rhodium triantimonide (Im-3) was studied in revPBE+D3, where its atomic volume equals 24.4 Å³ per atom. Experimentally, it has a volume of 24.59 Å³/atom (diffraction). chalcopyrite zinc tin phosphide was studied in LDA, where its highest Γ-point phonon frequency including LO-TO splitting equals 358 1/cm. Th3Si2 (P4/mbm) was studied in r2SCAN+D4, where its cell parameter a equals 7.831 angstrom and its cell length c equals 4.152 angstrom. When it is measured, a = 7.841, c = 4.166 Å (tetragonal). Within HSE06+D3, V2GeC (P63/mmc) (remark: without LO-TO splitting) is found to have an ω_max(Γ) of 711 1/cm. Within PBE, kesterite CZTS is found to have an atomic volume of 20.4 Å³ per atom. Experiment gives it a volume of 20.02 Å³/atom (293 K, diffraction). cadmium chromium selenide spinel was studied in r²SCAN, where its atomic volume equals 22.5 Å³ per atom. As measured, CdCr2Se4 (Fd-3m) has a volume of 22.12 Å³/atom (diffraction). Within r2SCAN0, neodymium tetraboride (P4/mbm) is found to have a cell parameter a of 7.219 angstrom and a cell length c of 4.109 angstrom. When it is measured, a = 7.225, c = 4.103 Å (UB4 type). Ba5Ta4O15 (P-3m1) was studied in HSE06, where its cell parameter a equals 5.791 angstrom and its cell length c equals 11.860 angstrom. As measured, Ba5Ta4O15 (P-3m1) has a = 5.776, c = 11.82 Å (5H).